At the r²SCAN level, MgPb3S2SeTe (I4mm) shows an effective mass of electrons of 0.28 m0. At the optB86b-vdW level, W_Bi (site 2 of 2) in monoclinic BaBiO3 (C2/m) (1 in every 6 substituted) shows a calculated largest energy gap near the Fermi level of 0.377 eV. At the HISS level, a (001)-oriented surface of monoclinic NbPd6Pt2 (C2/m) (d_slab = 17.7 Å) (remark: doubtful: it includes the strain energy of another functional's geometry) shows an E_surf of 1.5 J/m^2. At the r²SCAN level, Al_Sn in orthorhombic AsSbSnZn (I2_12_12_1) (1 in every 8 substituted) shows a unit cell dimension a of 6.045 Å, a lattice parameter b of 6.042 Å, a lattice constant c of 12.23 Å, a mean distance between the dopant and its 4 nearest neighbours of 2.582 Å and a per-atom volume change ΔV/V0 of -1.657 %. At the r2SCAN+rVV10 level, a neutral B vacancy in Zr2Co6B (Fm-3m) (36-atom cell) shows an electronic density of states near the Fermi level (within about 0.4 eV) of 0.577 states/eV per atom, a DOS spin polarization near EF of -73.78 %, a net spin magnetisation per cell of 13.88 μ_B and a maximum atom-resolved spin moment of 1.014 μ_B. At the r²SCAN level, a (110)-oriented surface of tetragonal Ru5Si4Ti (P4/mmm) (d_slab = 6.2 Å) shows an electronic density of states near the Fermi level (within about 0.2 eV) of 0.558 states/eV per atom. According to PET-OMat-S (machine-learned potential), Co6Pd2Ni (C2/m) has a volume of 12 Å³/atom. At the GGA-PBEsol level, a sheet of Cu2CrSe4 shows an electron affinity of 4.7 eV. At the optPBE-vdW level, the (101) surface of HfSb2 (I4/mcm) (11.3 Å film) (remark: doubtful: it includes the strain energy of another functional's geometry) shows an E_surf of 1.1 J/m^2. According to r²SCAN, tetragonal Ag2AuIn (I-4m2) has a volume of 18 Å³/atom. At the HSE level, a (110)-oriented surface of tetragonal AuPdSc2 (P4/mmm) (d_slab = 4.7 Å) (remark: doubtful: it includes the strain energy of another functional's geometry) shows an E_surf of 1.2 J/m^2. According to r²SCAN, monoclinic Cd2MgS2Se (Cm) has a modulus of rigidity (Hill average) of 17.55 GPa, an isotropic Young's modulus in the Voigt–Reuss–Hill (VRH) scheme of 47.78 GPa, a Poisson's ratio (Hill) of 0.361, a polycrystalline longitudinal sound velocity of 4.366 km/s, a polycrystalline transverse sound velocity of 2.033 km/s and a Debye temperature from elastic constants of 231.3 K. According to r2SCAN-L, neutral V_Ti (site 1 of 2) in tetragonal NbRu6Ta2Ti3 (I4/mmm) (cell size N_atoms = 24) has an electronic density of states near the Fermi level (within about 0.4 eV) of 0.587 states/eV per atom. At the MACE-MPA-0 (machine-learned potential) level, monoclinic Ni3Si4 (C2/m) shows an E_f of -0.4 eV per atom. At the GGA-PBEsol level, rhombohedral Ag6Pd7 (R-3m) (remark: doubtful) shows an electronic density of states near the Fermi level (within about 0.4 eV) of 0.520 states/eV per atom. According to HSE, Cd4ZnS4Te (Imm2) has a calculated largest energy gap near the Fermi level of 1.281 eV and a calculated HOMO-LUMO gap of 1.281 eV. At the HSE level, orthorhombic Ag2K2Se4Ti (C222) shows a calculated largest energy gap near the Fermi level of 2.179 eV and a calculated HOMO-LUMO gap of 2.179 eV. According to r²SCAN, orthorhombic Cu2GeSe3 (Cmc2_1) has a calculated energy gap of 0.2 eV. Experiment gives Cu2GeSe3 (Imm2) a band gap of 0.78 eV. According to SCAN, monoclinic As4Ga6PSb (Pm) has a calculated largest energy gap near the Fermi level of 0.234 eV and a calculated HOMO-LUMO gap of 0.234 eV. At the SCAN+rVV10 level, trigonal BaCaLi2P2 (P-3m1) shows a calculated lowest direct bandgap of 1.361 eV. At the HSE level, AlB2As2Sb (P3m1) shows a B0 of 99 GPa. According to optB88-vdW, Zn_Al in cubic AlOSc3 (Pm-3m) (1 in every 8 substituted) has an electronic density of states near the Fermi level (within about 0.4 eV) of 0.641 states/eV per atom. At the GGA-PBEsol level, rhombohedral As2Ga2In3Sb3 (R3m) shows an E_f of -0.1 eV per atom. At the GGA-PBEsol level, orthorhombic Al2Fe3 (Fdd2) shows a lowest zone-center optical phonon frequency (negative if imaginary) of 63.38 cm^-1. At the LDA level, a (10-10)-oriented surface of trigonal GeInO3 (P-31m) (d_slab = 9.2 Å) shows an ionization potential of 5.9 eV. According to N12-SX, Y5Sc3As8 (R-3m) has a volume of 23 Å³/atom. According to vdW-DF3-opt2, rhombohedral BaO32PbTa15 (R3) has an electronic density of states near the Fermi level (within about 0.4 eV) of 0.194 states/eV per atom. At the r²SCAN level, neutral V_Mn in monoclinic H2MnO5Se (C2/c) (supercell size: 36 atoms, reference: pure elements) (remark: not the ground state) shows a formation energy of 4.8 eV. According to HSE, Mg_Mo in cubic Al2CMo3 (P4_132) (1 in every 12 substituted) has an electronic density of states near the Fermi level (within about 0.4 eV) of 0.369 states/eV per atom. According to BEEF-vdW, the (100) surface of Ca2BiF (P21/c) (8.8 Å film) has an electron affinity of 2.7 eV. According to r²SCAN, a (11-20)-oriented surface of trigonal Ga2In2PSb3 (P3m1) (d_slab = 10.8 Å) has a mean nearest-neighbor separation of 2.577 Å, a geometric slab thickness excluding atomic radii of 9.748 Å and a minimum nearest-neighbour distance of 2.282 Å. At the HSEsol level, a (11-20)-oriented surface of trigonal AcBi2KLi2 (P-3m1) (d_slab = 4.9 Å) shows an electron affinity of 2.3 eV.